First-principles data

With HSE06, we obtain for Cs4IrO4 (I4/m) a calculated band gap of 2.27 eV.
Calculations on Ag2CuPtO4 (P2/m) with HSE06 yield a calculated band gap of 1.82 eV.
With HSE06, we obtain for TlPdInCl6 (P312) a calculated band gap of 2.38 eV.
Calculations on Ba2SbTeSe5 (Cmc2_1) with HSE06 yield a calculated band gap of 0.00 eV.
Calculations on Tl2Zr(AsO4)2 (P-3) with HSE06 yield a calculated band gap of 4.94 eV.
With HSE06, we obtain for Cu3AsSe2S2 (Fmm2) a calculated band gap of 0.11 eV.
Calculations on As2TeSe2 (C2/m) with GW (G0W0 from r2SCAN) yield a calculated band gap of 1.04 eV. Measurements on As2TeSe2 (amorphous) find an optical gap of 1.0 eV (298 K, photon energy where absorption coefficient is about 8 cm-1, optical transmission).
Calculations on C8H20N2O2S (C2/c) with r2SCAN+rVV10 yield a calculated band gap of 5.81 eV.
With HSE06, we obtain for Na3CoCr3S8 (R-3m) a calculated band gap of 0.00 eV.
Calculations on CsAg2P6O18 (C2/m) with HSE06 yield a calculated band gap of 0.00 eV.
Calculations on PdSeS (P3m1) with HSE06 yield a calculated band gap of 0.00 eV. Experimentally, PdSeS (alloy, Pbca) has a band gap of 0.65 eV.
Calculations on Gd2C2Cl (C2/c) with HSE06 yield a calculated band gap of 0.00 eV.